Calculated properties

O₄SiTi (I4₁md, No. 109) by hybrid DFT (HSE06) -> theoretical energy band gap 3.37 eV
rock-salt YN (Fm-3m) by vdW-DF-cx -> polycrystalline longitudinal sound velocity 7.705 km s⁻¹, transverse wave speed cT in a polycrystalline solid 4.721 km s⁻¹, θD from elastic constants 637.0 K
delta-AuSn by DFT (r2SCAN) -> heat of formation -0.13 eV atom⁻¹ [experimental value: formation enthalpy -30.5 kJ/mol (at 273 K, by metal solution calorimetry)]
CoFe₃PdPt (P2/m, No. 10), 1 + 1 superlattice by DFT-PBEsol -> mass density 11.66 g/cc, average nearest-neighbour interatomic distance 2.464 Å, a-axis length 4.377 Å, length of lattice vector b 5.410 Å, c-axis lattice parameter 6.397 Å, angle β between the conventional lattice vectors a and c 97.01 °
AuCuNiSr (Pc, No. 7), 2 + 2 superlattice by MVS (remark: doubtful: the average over energy may be far from the value at the Fermi level itself, and can even change the other way) -> density of states N(E) averaged over approximately EF ± 0.4 eV 0.540 states/eV per atom
CoCrFeRu (I-4m2, No. 119), 1 + 1 superlattice by DFT-PBEsol (remark: doubtful) -> magnetization M 0.10 μB/atom
cubic AsB (F-43m, No. 216) by DFT-PBEsol -> cell volume per atom 13.6 Å³ per atom [experimental value: volume 13.63 Å³/atom (diffraction)]
ordered Zn₀.₅Cd₀.₅CN₂ (P-3m1, No. 164), 3 + 3 superlattice by DFT (r2SCAN) -> theoretical energy band gap 2.67 eV
AuTi₃ (P4/mmm, No. 123) by MGGAC -> density of states N(E) averaged over approximately EF ± 0.4 eV 0.907 states/eV per atom
wurtzite AsGa by MACE-MPA-0+D3(BJ) (machine-learned potential) -> cell volume per atom 22.9 Å³ per atom [experimental value: AsGa (F-43m): volume 22.59 Å³/atom (diffraction)]
AuBiCa (P6₃mc, No. 186) by optB86b-vdW (remark: doubtful: it includes the strain energy of another functional's geometry) -> heat of formation -0.70 eV atom⁻¹
ordered Ni₂Ge₀.₅Si₀.₅ (P4/mmm, No. 123) by MACE-MPA-0 (machine-learned potential) -> heat of formation -0.29 eV atom⁻¹
AsSe₃Sn, atomically thin sheet by HSE06+D3(BJ) -> theoretical energy band gap 0.00 eV
ordered Cr₂Al₀.₅Ga₀.₅ (P4/mmm, No. 123), 1 + 1 superlattice by DFT (r2SCAN) (remark: doubtful: the cells may be in different spin or electronic states, so their differences needn't come from the stated change) -> Hill-averaged Young's modulus 239.9 GPa
ordered CuIn₀.₅Al₀.₅STe₀.₅Se₀.₅ (P1, No. 1), 2 + 2 superlattice by DFT-PBEsol -> me* 0.10 m_0
CoCu₂ (Cmcm, No. 63) by EAM (force field) -> shear modulus (VRH average) 55.63 GPa, Hill-averaged Young's modulus 145.8 GPa, maximum zone-centre phonon frequency ω_max of the modelled cell 283.9 cm-1, Poisson's ratio from the Hill-averaged bulk and shear moduli 0.310, polycrystalline longitudinal sound velocity 4.787 km s⁻¹, transverse wave speed cT in a polycrystalline solid 2.511 km s⁻¹
GeScTi (P4/nmm, No. 129) by PET-OMat-S (machine-learned potential) -> cell volume per atom 18.7 Å³ per atom
Ti2CoAl2 (I4mm) by EAM (force field) -> shear modulus (VRH average) 33.44 GPa, Hill-averaged Young's modulus 89.24 GPa, C11 161.9 GPa, C12 52.31 GPa, C13 75.63 GPa, C33 95.20 GPa
BaSrFeRuO6 (R-3m), 2 + 2 superlattice by OFR2 -> magnetization M 0.72 μB/atom
PdPtSe₄ (Pca2₁, No. 29), 2 + 2 superlattice by DFT-PBEsol -> mass density 8.865 g/cc, average nearest-neighbour interatomic distance 2.536 Å, a-axis length 6.155 Å, length of lattice vector b 12.24 Å, c-axis lattice parameter 6.139 Å, average nearest-neighbor distance around Pd (CN = 6) 2.553 Å
ordered Mg₀.₅Cd₀.₅Te (C2/m, No. 12) by hybrid DFT (HSE06) -> theoretical energy band gap 0.00 eV
ordered Ga₀.₅Al₀.₅Se₀.₅S₀.₅, atomically thin sheet, two layers, turned 180°, Se over S by DFT (LDA) (remark: doubtful) -> ionization potential 5.17 eV
MoWN4 (P-6m2), 1 + 1 superlattice by DFT-PBEsol -> C33 1010 GPa, C44 226.7 GPa, Poisson's ratio from the Hill-averaged bulk and shear moduli 0.240, polycrystalline longitudinal sound velocity 8.249 km s⁻¹, transverse wave speed cT in a polycrystalline solid 4.823 km s⁻¹, θD from elastic constants 754.8 K
ordered ZrSi₀.₅Ge₁.₅ (Amm2, No. 38) by HISS -> theoretical energy band gap 0.00 eV
MgS₂Se₂Sr₃ (P4mm, No. 99), 2 + 2 superlattice by DFT (r2SCAN) -> mass density 3.875 g/cc, average nearest-neighbour interatomic distance 2.810 Å, a-axis length 4.294 Å, c-axis lattice parameter 11.83 Å, average nearest-neighbor distance around S (CN = 6) 2.972 Å, average nearest-neighbor distance around Se (CN = 6) 3.050 Å
Hg2BiSbAs2 (Pc), 2 + 2 superlattice by PET-OMAD-S (machine-learned potential) -> compression modulus 21 GPa
CeN₂Sr (R-3m, No. 166) by PET-OMat-S+D3(BJ) (machine-learned potential) -> heat of formation -1.36 eV atom⁻¹
Cu₂PdTa (Pmmn, No. 59) by EAM (force field) -> compression modulus 176 GPa
Ir₂NiPt (I-4m2, No. 119) by MS1 (remark: doubtful: it includes the strain energy of another functional's geometry) -> heat of formation 0.02 eV atom⁻¹
rock salt NZr by HSE03 -> theoretical energy band gap 0.00 eV [experimental value: band gap 0 eV (a metal, no gap)]
Ga4P2AsSb (I-4) by DFT (r2SCAN) -> directionally averaged hole effective mass (harmonic mean) 0.201 m_0
Co₃Ir₄Ni₃ (P4/mmm, No. 123), 1 + 1 superlattice by DFT (r2SCAN) (remark: doubtful: it includes the strain energy of another functional's geometry) -> heat of formation 0.09 eV atom⁻¹